According to PBEsol, Sn$_2$GeC (I2$_1$2$_1$2$_1$, orthorhombic) (ε$_{biax}$ = +1.2% in the (001) plane) has a volume of 21.1 A^3/atom.

At the PBEsol level, β′-NbRu (under 5 GPa pressure) shows a lattice parameter a of 3.009 Å, a c of 3.345 Å, a density of 10.63 g/cm³, an avg. NN distance r$_{NN}$ of 2.707 Å, a minimum distance from Ru to its nearest neighbors of 2.707 Å and a longest Ru–neighbour distance in the first coordination sphere of 3.345 Å. When NbRu (P4/mmm) at ambient pressure is measured, a = 3.053, c = 3.408 Å (diffraction).

At the rigid-ion Morse (force field) level, rutile-type ZrO2 (P42/mnm) (-2.25% biaxial strain in the (001) plane) shows a strain energy E$_s$ of 18.64 meV atom⁻¹ and a half-trace of the in-plane stress tensor (compression negative) of -10.62 GPa.

According to SCAN, Nb (Im$\bar{3}$m, cubic) (under 4 GPa pressure) has a density of electronic states g(E) within roughly 0.2 eV on either side of the Fermi level of 1.433 states/eV per atom and a ⟨v$_F$⟩ of 5.919 10⁵ m/s.

According to LDA, BiTaS$_2$Se$_2$ (P3m1, trigonal) has a density of electronic states g(E) within roughly 0.2 eV on either side of the Fermi level of 0.676 states/eV per atom.

At the r2SCAN level, ordered Si$_{0.5}$Ge$_{0.125}$Sn$_{0.375}$ (Cmm2, orthorhombic) shows a longest Ge–neighbour distance in the first coordination sphere of 2.634 Å.

At the MACE-MPA-0 (machine-learned potential) level, Th$_2$Fe$_{17}$ (R$\bar{3}$m, rhombohedral) shows a bulk modulus K of 122 GPa.

According to PBEsol, LiLaCdAs2 (Pmmm) (on the lattice of LiLaCdP2) has an avg. NN distance r$_{NN}$ of 2.671 Å and a mean distance between the As site and its first-shell neighbors of 2.485 Å.